| formula | symmetry | theory | V/N [Å³/atom] | experimental value |
|---|---|---|---|---|
| C26H30N12O8 | P-1 | r²SCAN+rVV10 | 8.9 | - |
| NiTe (nickel(II) telluride) | R3m | r2SCAN meta-GGA | 19.1 | NiTe (P63/mmc): volume = 18.15 Å³/atom (diffraction) |
| MgMnInO4 | P4_122 | r²SCAN+U | 11.6 | - |
| NiAuZn | Cm | r2SCAN meta-GGA | 13.8 | - |
| Er3Ru4Si12 | Cmce | r2SCAN meta-GGA | 15.8 | - |
| Ba6Sb2AsTe | P2_1/c | r²SCAN+rVV10 | 45.0 | - |
| C6H10NO5P | P-1 | r²SCAN+rVV10 | 8.6 | volume = 9.30 Å³/atom (293 K, diffraction) |
| NaPaF5 | C2/c | r2SCAN meta-GGA | 17.6 | - |